{"formula": "LiTlZrF6", "sg": "P312, trigonal", "case": "+3% (0001) biaxial strain, out-of-plane dimension fixed", "xc": "PBEsol", "lowest ω_opt(Γ) (< 0 if imaginary) [1/cm]": 40.55, "direction-averaged optical dielectric constant": 2.310, "long-wavelength index of refraction (isotropic average)": 1.520, "birefringence Δn (ne − no)": 0.018}
{"formula": "lonsdaleite Si", "xc": "PET-OMAD-S (machine-learned potential)", "remark": "without LO-TO splitting", "highest optical phonon frequency at Γ [1/cm]": 500, "observed": "highest zone-centre phonon 516 cm⁻¹ (4-layer polytype, powder, Raman at room temperature)"}
{"formula": "MgZn3S4", "sg": "P3m1, trigonal", "case": "with the lattice vectors of MgCd3S4", "xc": "HSE06", "mean NN distance [Å]": 2.496, "mean Zn-site bond distance (CN = 4) [Å]": 2.511}
{"formula": "beta-MoNi4", "case": "-1.5% equibiaxial strain in (001)", "xc": "SevenNet-0 (machine-learned potential)", "V/N [Å³ per atom]": 12, "observed": "unstrained MoNi4 (I4/m): volume 11.66 Å³/atom (diffraction)"}
{"formula": "CoSnCl5F", "sg": "P1, triclinic", "case": "at 0.5 gigapascals", "xc": "PET-OMat-S (machine-learned potential)", "V/N [Å³ per atom]": 22}
{"formula": "CsLiS", "sg": "P6_3/mmc, hexagonal", "xc": "r2SCAN", "average electron effective mass [m0]": 0.36}
{"formula": "Zr3C2", "sg": "R3m, rhombohedral", "xc": "PET-OMAD-S (machine-learned potential)", "lowest ω_opt(Γ) (< 0 if imaginary) [1/cm]": 107.4}
{"formula": "Na2AgSn", "sg": "F-43m, cubic", "xc": "PET-OMAD-S (machine-learned potential)", "Hill-averaged shear modulus GH [GPa]": 15.99, "Young's modulus (Voigt–Reuss–Hill average) [GPa]": 41.83, "elastic tensor component C11 [GPa]": 46.90, "elastic tensor component C12 [GPa]": 30.96, "elastic tensor component C44 [GPa]": 25.42, "ν_VRH": 0.308}
{"formula": "Ag8CuNi", "sg": "Cmmm, orthorhombic", "case": "-1.5% equibiaxial strain in (001)", "xc": "r2SCAN", "V/N [Å³ per atom]": 16}
{"formula": "C6H4ClNO2", "sg": "P1, triclinic", "case": "at 3 gigapascals", "xc": "HSE06+D3(BJ)", "computed min. direct gap [eV]": 4.308}
{"formula": "inverse Heusler Mn2FeAl", "sg": "F-43m, cubic", "xc": "HSE06", "magnetic moment per atom [μB/atom]": 2.8}
{"formula": "PbFCl-type LaSeF", "xc": "PBEsol", "remark": "doubtful", "direction-averaged optical dielectric constant": 6.643, "long-wavelength index of refraction (isotropic average)": 2.577}
{"formula": "YNiC2", "sg": "Amm2, orthorhombic", "xc": "HSE06", "computed E_gap [eV]": 0.0}
{"formula": "RbZnSbI6", "sg": "P312, trigonal", "xc": "MACE-MPA-0 (machine-learned potential)", "remark": "without LO-TO splitting", "highest optical phonon frequency at Γ [1/cm]": 160}
{"formula": "LaSn2", "sg": "P-3m1, trigonal", "case": "with the lattice vectors of SrSn2", "xc": "r2SCAN", "ρ0λ within the basal plane [10⁻¹⁶ Ω m²]": 12.21, "product of resistivity and electron mean free path along the c direction [10⁻¹⁶ Ω m²]": 12.50}
{"formula": "BaAg2AlS4", "sg": "I222, orthorhombic", "xc": "HSE06", "V/N [Å³ per atom]": 23}
{"formula": "Mo6Sn2O", "sg": "Fm-3m", "xc": "PET-OMat-S (machine-learned potential)", "Hill-averaged shear modulus GH [GPa]": 50.95, "Young's modulus (Voigt–Reuss–Hill average) [GPa]": 138.2, "elastic tensor component C11 [GPa]": 233.0, "elastic tensor component C12 [GPa]": 124.5, "elastic tensor component C44 [GPa]": 48.84, "ν_VRH": 0.357}
{"formula": "TiAl3-type VPd3", "xc": "MACE-MPA-0 (machine-learned potential)", "remark": "without LO-TO splitting", "highest optical phonon frequency at Γ [1/cm]": 191}
{"formula": "SrAg2SiSSe3", "sg": "P1, triclinic", "xc": "r²SCAN+SOC", "V/N [Å³ per atom]": 24}
{"formula": "CdI2-type ZrTe2", "case": "ε_[1-100] = +4.5%, uniaxial", "xc": "HSE06+D3(BJ)", "lowest ω_opt(Γ) (< 0 if imaginary) [1/cm]": 108.5}
{"formula": "Ti2RhCuAl2", "sg": "P-6m2, hexagonal", "xc": "r2SCAN", "formation energy per atom [eV/atom]": -0.6}
{"formula": "Cu2InGaO4", "sg": "C2/m, monoclinic", "xc": "PBEsol", "remark": "without LO-TO splitting", "highest optical phonon frequency at Γ [1/cm]": 679}
{"formula": "Zr4FeNi", "sg": "P4/mmm, tetragonal", "xc": "LDA", "magnetic moment per atom [μB/atom]": 0.0}
{"formula": "Hf2SnGeO8", "sg": "C222, orthorhombic", "xc": "evGW0@PBEsol", "computed min. direct gap [eV]": 5.190}
{"formula": "Mg2HgZnTe4", "sg": "Pmm2, orthorhombic", "case": "+1.6% equibiaxial strain in (100)", "xc": "MACE-MPA-0 (machine-learned potential)", "E_strain [meV/atom]": 3.601, "average in-plane normal stress (+ tensile, − compressive) [GPa]": 1.055}
{"formula": "HgTe", "sg": "F-43m", "case": "+2% uniaxial strain along [111]", "xc": "PET-OMAD-S+D3(BJ) (machine-learned potential)", "V/N [Å³ per atom]": 34, "observed": "unstrained HgTe (F-43m): volume 33.50 Å³/atom (diffraction)"}
{"formula": "CsK3Au2Sb2", "sg": "Pm, monoclinic", "xc": "r2SCAN", "remark": "doubtful", "direction-averaged optical dielectric constant": 6.687, "long-wavelength index of refraction (isotropic average)": 2.586}
{"formula": "SnTaSbO6", "sg": "C2, monoclinic", "xc": "r2SCAN", "hole effective mass (harmonic mean over directions) [m0]": 1.292, "highest Γ-point phonon frequency of the simulation cell [1/cm]": 883.9, "ΔE_mix vs. C2/c SnSb2O6 and C2/c SnTa2O6 [meV/atom]": -14.19}
{"formula": "Ba3NP", "sg": "P6_3/mmc, hexagonal", "xc": "r²SCAN+SOC", "hole effective mass (harmonic mean over directions) [m0]": 0.317}
{"formula": "Lu2CS", "sg": "P6_3/mmc, hexagonal", "xc": "vdW-DF-cx", "density of states within about 0.2 eV of the Fermi energy [states/eV per atom]": 0.076}
{"formula": "Fr2K2OBrCl", "sg": "I4mm", "xc": "LDA", "formation energy per atom [eV/atom]": -1.7}
{"formula": "Al2B6N5P3", "sg": "P3m1, trigonal", "case": "-3% equibiaxial strain in (0001)", "xc": "GFN1-xTB (tight binding)", "V/N [Å³ per atom]": 9}